[rVV10] monoclinic N2S3O2 (C2/c), under 4 GPa (remark: without LO-TO splitting): top zone-centre optical mode = 1120 1/cm
[PET-OMat-S (machine-learned potential)] tetragonal PtNiCu2 (I-4m2) (remark: without LO-TO splitting): top zone-centre optical mode = 238 1/cm
[r2SCAN] rhombohedral Ti2V3Ni (R-3m) (remark: without LO-TO splitting): top zone-centre optical mode = 369 1/cm
[r2SCAN] cubic W2Rh (Fd-3m) (remark: without LO-TO splitting): top zone-centre optical mode = 252 1/cm
[HISS] tetragonal ordered Mg0.25Cd0.5Hg0.25Te (P-42m), under 1 GPa (remark: without LO-TO splitting): top zone-centre optical mode = 259 1/cm
[rVV10] stibnite (Sb2S3) (remark: without LO-TO splitting): top zone-centre optical mode = 313 1/cm
[PET-OMat-S (machine-learned potential)] orthorhombic TlCu2Bi (Pmmn) (remark: without LO-TO splitting): top zone-centre optical mode = 208 1/cm
[r2SCAN] trigonal Ba5Ta4O15 (P-3m1), uniaxial strain ∥ [1-100]: +1.6% (remark: without LO-TO splitting): top zone-centre optical mode = 859 1/cm
[GAM] tetragonal AgInSe2 (remark: without LO-TO splitting): top zone-centre optical mode = 177 1/cm; vs measured: highest zone-centre phonon 219 cm⁻¹ (single crystal, polarised far-infrared reflectivity at room temperature)
[PBEsol] tetragonal SrCoZn6 (P4/mmm) (remark: without LO-TO splitting): top zone-centre optical mode = 237 1/cm
[PBEsol] tetragonal CaZn4S5 (I-4m2), lattice fixed to that of CaZn4Se5 (remark: without LO-TO splitting): top zone-centre optical mode = 304 1/cm
[r2SCAN] rhombohedral Sr2AsI (R-3m) (remark: without LO-TO splitting): top zone-centre optical mode = 153 1/cm
[BLYP] BaY2O2 (I4/mmm) (remark: without LO-TO splitting): top zone-centre optical mode = 463 1/cm
[rVV10] orthorhombic CuSn3O4 (Amm2) (remark: without LO-TO splitting): top zone-centre optical mode = 509 1/cm
[r2SCAN] orthorhombic Si2Ge3C (Imm2), under 20 GPa (remark: without LO-TO splitting): top zone-centre optical mode = 759 1/cm
[r2SCAN] orthorhombic WInO4 (Cmmm), (001) in-plane biaxial strain of +3% (remark: without LO-TO splitting): top zone-centre optical mode = 749 1/cm
[PBEsol] monoclinic AlScO3 (P21/m) (remark: without LO-TO splitting): top zone-centre optical mode = 843 1/cm
[PBEsol] Ca2CoO3 (P-3m1), on the lattice of Ca2MnO3 (remark: without LO-TO splitting): top zone-centre optical mode = 478 1/cm
[PBEsol] VRu2Cd (Fm-3m), at 10 GPa (remark: without LO-TO splitting): top zone-centre optical mode = 245 1/cm
[r2SCAN] orthorhombic Ta2NbWRu2 (Cmmm), uniaxial strain ∥ [001]: +3% (remark: without LO-TO splitting): top zone-centre optical mode = 238 1/cm
[PET-OMat-S (machine-learned potential)] monoclinic Mg2CoZn2Hg (C2/m) (remark: without LO-TO splitting): top zone-centre optical mode = 276 1/cm
[MACE-MPA-0 (machine-learned potential)] trigonal RbScHgBr6 (P312) (remark: without LO-TO splitting): top zone-centre optical mode = 218 1/cm
[HISS] rhombohedral LaNiSi2 (R-3m) (remark: without LO-TO splitting): top zone-centre optical mode = 344 1/cm
[SevenNet-0 (machine-learned potential)] tetragonal Zr2N (P42/mnm) (remark: without LO-TO splitting): top zone-centre optical mode = 465 1/cm
[MACE-MPA-0 (machine-learned potential)] MnNiPtAl (F-43m) (remark: without LO-TO splitting): top zone-centre optical mode = 285 1/cm
[PBEsol] tetragonal CaWO4 (I41/a), (001) in-plane biaxial strain of +1.5% (remark: without LO-TO splitting): top zone-centre optical mode = 901 1/cm; vs measured: unstrained CaWO4 (I41/a): highest zone-centre phonon 910 cm⁻¹ (spontaneous Raman)
[MACE-MPA-0 (machine-learned potential)] hexagonal CsKPdGe2 (P-6m2) (remark: without LO-TO splitting): top zone-centre optical mode = 311 1/cm
[r2SCAN] tetragonal NaLiRaSnSe4 (I-4) (remark: without LO-TO splitting): top zone-centre optical mode = 314 1/cm
[HSE06] orthorhombic MgInAl (Imma) (remark: without LO-TO splitting): top zone-centre optical mode = 383 1/cm
[HISS] CaCuAs (P63/mmc) (remark: without LO-TO splitting): top zone-centre optical mode = 253 1/cm
[HSE06] tetragonal Cr4Zn (I4/m) (remark: without LO-TO splitting): top zone-centre optical mode = 342 1/cm
[PBEsol] rhombohedral ordered Mg0.2Hg0.8S (R3m) (remark: without LO-TO splitting): top zone-centre optical mode = 346 1/cm